Calculated properties

According to PET-OMat-S (machine-learned potential), trigonal Pd2In3 (No. 164) has a cell volume per atom of 20.8 Å^3/atom.
According to r²SCAN, orthorhombic ordered Cd0.75Hg0.25S0.25Se0.25Te0.5 (No. 38) has a cell volume per atom of 31.1 Å^3/atom.
At the HSE06 level, hexagonal Nb4SnC2P (No. 187) shows a cell volume per atom of 14.6 Å^3/atom.
At the MACE-MPA-0 (machine-learned potential) level, K2BaMnBr6 (P-3m1) shows a cell volume per atom of 41.9 Å^3/atom.
At the PET-MAD-S 1.6+D3(BJ) (machine-learned potential) level, Fr2CuAgTiS4 (C222) (+1% uniaxial strain along [010]) shows a cell volume per atom of 27.2 Å^3/atom.
According to MACE-MPA-0 (machine-learned potential), tetragonal NaCdPO4 (No. 82) ((100)-plane biaxial strain: -3%) has a cell volume per atom of 15.5 Å^3/atom. When unstrained NaCdPO4 (Pna21) is measured, the volume is 12.71 Å³/atom (diffraction).
According to HSE06+D3(BJ), tetragonal LuBi3O4Br4 (No. 107) has a cell volume per atom of 19.6 Å^3/atom.
At the HSE06 level, rhombohedral CsK2BiF6 (No. 146) shows a cell volume per atom of 22.5 Å^3/atom.
According to PBEsol, tetragonal Au3AgZn2 (No. 123) has a cell volume per atom of 15.8 Å^3/atom.
According to PET-OMat-S (machine-learned potential), tetragonal Ca2RhLiN (No. 123) has a cell volume per atom of 19.6 Å^3/atom.
At the r²SCAN level, cubic PtAu (No. 221) shows a cell volume per atom of 16.4 Å^3/atom.
According to r²SCAN, hexagonal TiNiGa (No. 189) ((10-10)-plane biaxial strain: -1%) has a cell volume per atom of 13.5 Å^3/atom. As measured, unstrained TiNiGa (P-62m) has a volume of 14.08 Å³/atom (diffraction).